Computed values

compound, space group, case, functional, remark, result, observed
CsY2TlTe4, P-6m2, -, rVV10+SOC, -, second-order elastic constant C33 57.32 GPa; second-order elastic constant C44 20.23 GPa; polycrystalline Poisson's ratio ν (Hill average) 0.272; longitudinal sound velocity v_l (polycrystalline) 3.098 km/s; shear sound speed (polycrystalline) 1.734 km/s; Debye temperature derived from elastic moduli 172.0 K, -
MnIr2, Cmmm, +3.6% uniaxial deformation along [010], r²SCAN, -, unit cell dimension a 3.792 Å; b 12.04 Å; cell parameter along the c axis 3.713 Å; density 17.22 g cm⁻³; nearest-neighbor distance averaged over all atoms 2.654 Å; shortest Ir nearest-neighbour distance 2.653 Å, -
Pb5S2Te3, C2/m, -, r²SCAN, -, theoretical minimum vertical band gap 0.947 eV, -
Tl2KGaF6, Fm-3m, -, HSE06+BSE, -, refractive index n at 589 nm with electron-hole interaction 1.845, -
BeCN2, I-4m2, -, LDA, -, effective mass of electrons 0.76 m_e, -
zincblende MgTe, -, "+2.25% shear, axes [001] and [110]", SCAN, -, elastic strain energy 1.034 meV/atom; shearing stress 0.426 GPa, -
w-InN, -, -0.8% uniaxial deformation along [11-20], PET-MAD-S 1.6 (machine-learned potential), without LO-TO splitting, top zone-centre optical mode 573 cm⁻¹, "InN (F-43m): highest zone-centre phonon = 457 cm⁻¹ (film, Raman scattering)"
Ti6HfNb2In3, Cmmm, -, r²SCAN, -, average volume per atom 18.7 A^3/atom, -